tin(II) telluride, ultrathin sheet, uniaxially strained in-plane by +1.5%, normal to a shortest lattice vector, remaining dimensions unchanged
functional: HSE06@PBE
remark: doubtful: the k-points may have missed a band edge, or a crossing of bands
theoretical band gap: 0.84 eV

InB7N8 [Amm2], at 2 GPa
functional: PBE0@PBE
theoretical band gap: 3.15 eV

Ga7P6As [Cm, No. 8]
functional: PBE0
theoretical band gap: 2.88 eV

CdZnSSe [P3m1], -1.5% biaxial strain in the (11-20) plane
functional: HSE06@PBE
theoretical band gap: 1.70 eV
measured: Cd0.5Zn0.5S0.5Se0.5 (wurtzite, P63mc): band gap = 2.43 eV (film, 300 K, optical transmission)

Li2H6SeSO10 [P1, No. 1]
functional: HSEsol
theoretical band gap: 6.06 eV

SnSi3C2Ge2 [P3m1, No. 156], biaxial ε∥ = -1%, (0001) plane
functional: DFT-LDA
theoretical band gap: 0.00 eV

Pb4Sn3Se7 [R-3m, No. 166], R-3m atomic arrangement with 43% mixed pairs
functional: r2SCAN meta-GGA
theoretical band gap: 0.00 eV

In2SeS [P3m1, No. 156], under 1.5 GPa
functional: PBEsol+D3(BJ)
theoretical band gap: 0.42 eV

Nb2ZrRe [P2/m, No. 10]
functional: r2SCAN meta-GGA
theoretical band gap: 0.00 eV

silver niobate [Fd-3m, No. 227]
functional: HSE06 hybrid DFT
theoretical band gap: 2.41 eV
measured: AgNbO3 (Pbcm): band gap = 2.8 eV (polycrystal, UV-vis absorption)

Ge2SiP3, ultrathin sheet, biaxial strain ε∥ = +3%
functional: HSE06@PBE
theoretical band gap: 2.04 eV

SnGeS4, sheet
functional: HSE06+D3(BJ)
theoretical band gap: 1.83 eV

In4GaAs2Sb3 [Cm], -0.75% biaxial strain in the (100) plane
functional: GGA-PBEsol
theoretical band gap: 0.00 eV

K5NBr2 [P4/mmm], at 0.5 GPa
functional: GGA-PBE
theoretical band gap: 0.00 eV

aluminum arsenate [I-4, No. 82], -2% axial strain in the [001] direction
functional: GW (G₀W₀@PBE)
theoretical band gap: 7.68 eV

Zn6STe5 [Cm, No. 8], biaxial ε∥ = -1%, (010) plane
functional: DFT-LDA
theoretical band gap: 0.68 eV